{"compound": "CaMg2Hg2", "space_group": "I4/mmm", "system": "cell parameters taken from CaMg2Au2", "method": "LDA", "density of states within about 0.2 eV of the Fermi energy [states/eV per atom]": 0.494}
{"compound": "Ti2InAl3", "space_group": "Cmmm", "method": "GGA-PBEsol", "remark": "without LO-TO splitting", "top zone-centre optical mode [cm^-1]": 338}
{"compound": "ZrTa2TiSi2", "space_group": "Cm", "method": "GGA-PBEsol", "remark": "doubtful", "ħω_p (directional average) [eV]": 3.837}
{"compound": "KLi2LaP2", "space_group": "P-3m1", "method": "HSE", "formation energy per atom [eV/atom]": -1.01}
{"compound": "YInSe2", "space_group": "R-3m", "method": "GGA-PBEsol", "formation energy per atom [eV/atom]": -1.29}
{"compound": "hexagonal rhodium monoboride", "method": "PBEsol+DMFT", "calculated band-gap energy [eV]": 0.00}
{"compound": "PbSnSSe", "space_group": "R3m", "method": "GGA-PBEsol", "formation energy per atom [eV/atom]": -0.50}
{"compound": "V4AlC2P", "space_group": "P-6m2", "method": "PET-OMAD-S (machine-learned potential)", "K0 [GPa]": 188}
{"compound": "Zr3NiAuCuAl3", "space_group": "P-6", "method": "r²SCAN", "density of states within about 0.2 eV of the Fermi energy [states/eV per atom]": 0.413}
{"compound": "ScTaO4", "space_group": "Cmc21", "method": "SevenNet-l3i5 (machine-learned potential)", "V/N [Å3/atom]": 13.1}
{"compound": "TiV2Rh9", "space_group": "P-3m1", "method": "r²SCAN", "V/N [Å3/atom]": 13.6}
{"compound": "Nb2AuC", "space_group": "R3m", "method": "r²SCAN", "calculated band-gap energy [eV]": 0.00}
{"compound": "AgGa3As2Se2", "space_group": "P-4m2", "method": "r²SCAN", "harmonic mean of the directional hole effective masses [m_e]": 0.147}
{"compound": "CsGeI3", "space_group": "R3m", "experiment": "volume 42.79 Å³/atom (293 K, diffraction)", "method": "r²SCAN", "V/N [Å3/atom]": 44.1}
{"compound": "SrMgAl3", "space_group": "I-4m2", "method": "HSE", "calculated band-gap energy [eV]": 0.00}
{"compound": "Ta5Pt", "space_group": "C2/m", "method": "LDA", "density of states within about 0.2 eV of the Fermi energy [states/eV per atom]": 0.680}
{"compound": "Na2TlInBr4", "space_group": "P2/m", "system": "[100] axis strained uniaxially by -1.5%", "method": "LDA", "strain energy [meV per atom]": 0.315, "σ (uniaxial, tension positive) [GPa]": -0.227}
{"compound": "Ti3Co2IrAl6", "space_group": "Cmmm", "method": "PET-OMat-S (machine-learned potential)", "formation energy per atom [eV/atom]": -0.55}
{"compound": "Pd4Pt2Ge3", "space_group": "Amm2", "method": "GGA-PBEsol", "remark": "doubtful: the cell and its end members may not have kept one structure", "formation energy referenced to the P-62m phases of Pt2Ge and Pd2Ge [meV per atom]": -29.43}
{"compound": "Fr2NbSeI5", "space_group": "I4mm", "method": "r²SCAN", "largest normal-mode wavenumber at the simulation cell's Brillouin-zone center [cm^-1]": 343.6}
{"compound": "GaGe3C3N", "space_group": "Pm", "system": "cell parameters taken from GaSi3C3N", "method": "HSE", "calculated band-gap energy [eV]": 3.13}
{"compound": "MoPbO2", "space_group": "C2/m", "method": "LDA", "magnetic moment [Bohr magnetons per atom]": 0.00}
{"compound": "MnVCo6Ga4", "space_group": "C2/m", "method": "r2SCAN+rVV10", "remark": "doubtful", "V/N [Å3/atom]": 11.6}
{"compound": "Ta4Re", "space_group": "R-3m", "method": "MACE-MPA-0 (machine-learned potential)", "elastic constant C44 [GPa]": 95.06, "Voigt-Reuss-Hill Poisson ratio ν_VRH": 0.360, "polycrystalline longitudinal sound velocity [km s⁻¹]": 4.764, "polycrystalline transverse sound velocity [km s⁻¹]": 2.231, "Debye temperature from elastic constants [K]": 289.0}